Simulation summary

Ba2 Ca3 Si7 [P-62m] by DFT (r2SCAN) -> net magnetic moment μ 0.00 Bohr magnetons per atom
As2 Co2 Ni2 Rb1 [R-3m] by DFT (r2SCAN) -> net magnetic moment μ 0.00 Bohr magnetons per atom
O8 Th3 U1 [Cmmm] by DFT (r2SCAN) (remark: the magnetic order is undecided) -> net magnetic moment μ 0.17 Bohr magnetons per atom
Fr2 Mg1 Sn1 Te4 [Fddd] by r²SCAN+rVV10 -> net magnetic moment μ 0.00 Bohr magnetons per atom
alpha-PbO2-type SnO2 [Pbcn] by hybrid DFT (HSE06) -> net magnetic moment μ 0.00 Bohr magnetons per atom
Co1 H1 [P63/mmc] by DFT (r2SCAN) -> net magnetic moment μ 0.76 Bohr magnetons per atom
Cu4 La1 Li2 [I4/mmm] by DFT (r2SCAN) -> net magnetic moment μ 0.00 Bohr magnetons per atom
Al4 Eu1 Ir1 Si2 [P4/mmm] by DFT (r2SCAN) -> net magnetic moment μ 0.00 Bohr magnetons per atom; vs measured: saturation moment per atom 0.875 μB (tetragonal ordered KCu4S3-type, single crystal, 2 K, isothermal magnetization)
LaAuTe [P63/mmc] by DFT-PBE -> net magnetic moment μ 0.00 Bohr magnetons per atom
As1 Fe1 Li1 [P-62m] by DFT (r2SCAN) -> net magnetic moment μ 0.00 Bohr magnetons per atom
Cu2 K1 La1 Sb2 [P-3m1] by DFT (LDA) -> net magnetic moment μ 0.00 Bohr magnetons per atom
Sr2RuN2 [I4/mmm] by DFT (r2SCAN) -> net magnetic moment μ 0.00 Bohr magnetons per atom